[r2SCAN] Ca2Au4Ga3 (C2/m, No. 12): density = 10.08 g/cm³, formation energy ΔE_cp relative to the most competing phases = 78 meV/atom, cohesive energy (E_coh) = 3.48 eV/atom, DOS(E_F) = 0.42 per eV per atom
[r²SCAN+rVV10] Si2Te (Cmcm, No. 63): formation energy per atom = 0.00 eV/atom
[r2SCAN] Li4ZnN2 (R-3m, No. 166): formation energy per atom = -0.48 eV/atom
[PBEsol+DMFT at 600 K with U = 7 eV, paramagnetic] double perovskite LiLa2MoO6, u: 7.0, double counting: following, bands: pbesol, kelvin: 600: gap in the paramagnetic DMFT spectral function = 0.0 eV, largest screened local moment along one axis from paramagnetic DMFT = 0.86 μB, maximum instantaneous local moment along a single axis (DMFT) = 1.62 μB
[r2SCAN] Fe3Pt (P-6m2, No. 187): maximum local moment m_max = 3.06 μB, magnetization = 0.00 T, magnitude of the spin polarisation of the Fermi-level density of states = 0.00 %, energy gain of the FM state over the most stable alternative spin configuration = -4.3 meV per magnetic atom; vs observed: Fe0.75Pt0.25 (Pm-3m): saturation moment per atom = 2.15 μB; Fe3Pt (Cu3Au type, Pm-3m): ordered moment = 2.7 μB (for Fe, 4.2 K, atomically ordered)
[HSE06] CaH4As2O8 (P-1, No. 2): theoretical band-gap energy = 6.13 eV
[r²SCAN+rVV10] TlGe3SbTe5 (Cm): density = 6.61 g/cm³, formation energy ΔE_cp relative to the most competing phases = 41 meV/atom, cohesive energy (E_coh) = 3.08 eV/atom
[HSEsol] ordered Cs0.75Na0.25Pb (Cmcm, No. 63): formation energy per atom = -0.31 eV/atom
[r2SCAN] rock-salt TiC (Fm-3m): critical tensile strain ε_c at peak stress = 20 %, [100] ideal tensile strength = 34.4 GPa
[r2SCAN] Ag3P11 (Cm, No. 8): bulk modulus B_0 = 59 GPa
[r²SCAN+rVV10] ordered Sr2NI0.5Br0.5 (R-3m, No. 166): formation energy per atom = -1.46 eV/atom
[r²SCAN, Reuss's bound at 300 K] NiSi2 (Fm-3m): Reuss bulk modulus K_R at 300 K (r2SCAN) = 154.7 GPa
[r²SCAN+U] Cs3Fe2F9 (P63/mmc, No. 194): V/N = 18.4 Å³ per atom; vs observed: volume = 18.45 Å³/atom (diffraction)
[the RPA on the bulk modulus (on r²SCAN's orbitals)] ordered Mg0.5Hg0.5Te (I-42d, No. 122): bulk modulus in the random-phase approximation = 41.2 GPa
[r2SCAN] LuNi4As2 (P42/mnm, No. 136): elastic shear modulus = 68 GPa, elastic modulus = 179 GPa
[r²SCAN+rVV10] RbLiS (P4/nmm, No. 129): net magnetic moment μ = 0.00 Bohr magnetons per atom